Computed values

## TaSi5C3Ge3 (P3m1)
PET-OMAD-S (machine-learned potential) results
remark: without LO-TO splitting
highest optical phonon frequency at Γ: 752 1/cm

## Al3AgNa2O6 (C2/c)
MACE-MPA-0 (machine-learned potential) results
VRH shear modulus G: 68.99 GPa
polycrystalline Young's modulus (Hill): 178.5 GPa
maximum zone-centre vibrational frequency of the computational cell: 634.9 1/cm
ΔE relative to the C2/m ordered structure (67% unlike pairs): -8.911 meV per atom
Voigt-Reuss-Hill Poisson ratio ν_VRH: 0.293
longitudinal sound velocity vl (polycrystalline): 7.278 km s⁻¹

## Co2SrAs2 (I4/mmm)
DFT-PBE results
ρ: 6.444 g/cm^3
mean nearest-neighbour (NN) spacing: 2.515 angstrom
length of lattice vector a: 3.903 angstrom
lattice constant c: 12.02 angstrom
average distance from the Co site to its 8 nearest neighbors: 2.544 angstrom
measured: a = 3.955 Å (single crystal, single-crystal XRD)

## WTaSe4, sheet
DFT-PBEsol results
formation energy from the elements: -0.61 eV per atom

## Ni2NbTaSi4 (Pmmm), P = 2.5 GPa
DFT-PBE results
electronic DOS in a window of about ±0.2 eV centered on the Fermi energy: 0.298 states/eV per atom

## Sn4SeTe3 (P4/mmm), -3% biaxial strain in the (001) plane
DFT-PBE results
remark: doubtful
strain energy: 23.94 meV per atom

## InGaO3 (P63/mmc), +0.8% biaxial strain in the (0001) plane
DFT-PBE results
orientationally averaged effective hole mass (harmonic average): 1.592 mₑ
strain energy: 1.163 meV per atom
average in-plane stress (tensile positive): 2.126 GPa

## BiBa2SbS6 (Fm-3m)
DFT-PBE results
electronic DOS in a window of about ±0.2 eV centered on the Fermi energy: 0.308 states/eV per atom

## ordered Hf0.5Zr0.5S2 (P-3m1), -1.6% uniaxial deformation along [1-100]
GLLB-SC results
conduction-band effective mass: 0.60 mₑ

## tetragonal SrZrO3 (I4/mcm), +0.8% uniaxial strain along [001]
DFT-PBE results
orientationally averaged effective hole mass (harmonic average): 2.362 mₑ
strain energy: 0.716 meV per atom
uniaxial stress σ (positive in tension): 2.181 GPa

## germanium telluride, sheet, biaxially strained in plane by +2%
DFT-r2SCAN results
lowest q = 0 optical phonon frequency ν_opt (minus sign if imaginary): 66.17 1/cm

## MgGeO2 (P4mm), P = 6 GPa
GLLB-SC results
remark: doubtful
orientationally averaged effective hole mass (harmonic average): 2.181 mₑ

## Sn2SbAuS5 (P3m1)
PET-OMAD-S (machine-learned potential) results
compression modulus: 28 GPa

## scandium oxyfluoride (R-3m)
DFT-PBEsol results
ρ: 4.117 g/cm^3
mean nearest-neighbour (NN) spacing: 2.154 angstrom
length of lattice vector a: 3.539 angstrom
lattice constant c: 17.84 angstrom
average distance from the Sc site to its 8 nearest neighbors: 2.197 angstrom

## MgZnO2 (P4/mmm)
HSE06@PBE results
calculated bandgap energy: 3.49 eV
measured: Mg0.5Zn0.5O (alloy): band gap = 4.5 eV (film, metastable solid solution)

## B4NAs3 (Pmm2)
DFT-PBE results
average volume per atom: 11.8 Å³/atom